DFT results

tetragonal manganese cobalt silicide (Mn3Co4Si) (No. 139) was studied in LDA, where its density of states within about 0.2 eV of the Fermi level equals 0.632 states/eV per atom, its spin polarisation near the Fermi level equals 75.93 % and its largest spin moment on one atom equals 2.594 μB.

InAl4NAs4 (R3m) was studied in PET-OMat-S (machine-learned potential), where its elastic constant C11 equals -415.2 GPa, its elastic constant C12 equals 569.6 GPa, its elastic constant C13 equals 40.95 GPa, its elastic constant C33 equals 153.8 GPa and its elastic constant C44 equals -12.57 GPa.

half-Heusler SnPtMg was studied in PBEsol (remark: without LO-TO splitting), where its top optical phonon equals 241 cm-1.

Within optB88-vdW, tetragonal ordered In0.2Sc0.8N (No. 87) is found to have a mean electron mass of 0.55 m_e.

Within DD-r2SCANH, tetragonal LiBSe2 (No. 122) (-1.5% uniaxial strain along [001], other dimensions held) is found to have a theoretical smallest direct gap of 3.198 eV and a median energy of the optical transitions of 7.358 eV.

Within HSE06, rhombohedral Ru-Rh-Al compound Ru2RhAl4 (No. 166) is found to have a volume of 14.5 Å³/atom.

orthorhombic InTaO4 (indium tantalate) (No. 63) (-1.6% biaxial strain in the (001) plane) was studied in PET-OMAD-S (machine-learned potential), where its energy relative to the unstrained cell equals 3.813 meV/atom and its mean in-plane stress, positive in tension equals -2.530 GPa.

Mg2PdAl (P4/mmm) (-2.4% uniaxial strain along [100]) was studied in WC, where its density of states within about 0.2 eV of the Fermi level equals 0.343 states/eV per atom and its mean Fermi velocity equals 9.069 10⁵ m/s.

Hf5C4O (R-3m) was studied in r2SCAN+D3(BJ), where its volume equals 12.3 Å³/atom.

Within PET-OMAD-S (machine-learned potential), tetragonal LiAlS2 (lithium aluminum disulfide) (No. 122) is found to have an energy of formation of -1.28 eV/atom.

Within HSE06+D3, CdI2-type hafnium diselenide (-1.5% uniaxial strain along [0001]) is found to have a volume of 25.2 Å³/atom.

zinc-blende magnesium telluride was studied in PET-MAD-S 1.6 (machine-learned potential), where its volume equals 33.7 Å³/atom. Measurements on MgTe (P63mc) find a volume of 33.00 Å³/atom (diffraction).

Within PBEsol, pyrite-type titanium dioxide is found to have a volume of 9.5 Å³/atom. When TiO2 (P42/mnm) is measured, the volume is 10.39 Å³/atom (300 K, diffraction).

Within vdW-DF2, tetragonal V-Re compound VRe8 (No. 139) is found to have a density of states within about 0.2 eV of the Fermi level of 1.097 states/eV per atom.

Within PBEsol, V2W2Mo3 (C2/m) (-2.25% biaxial strain in the (001) plane) is found to have a volume of 14.4 Å³/atom.

Mg2In3 (R-3m) (-3% biaxial strain in the (11-20) plane) was studied in r²SCAN, where its volume equals 23.3 Å³/atom.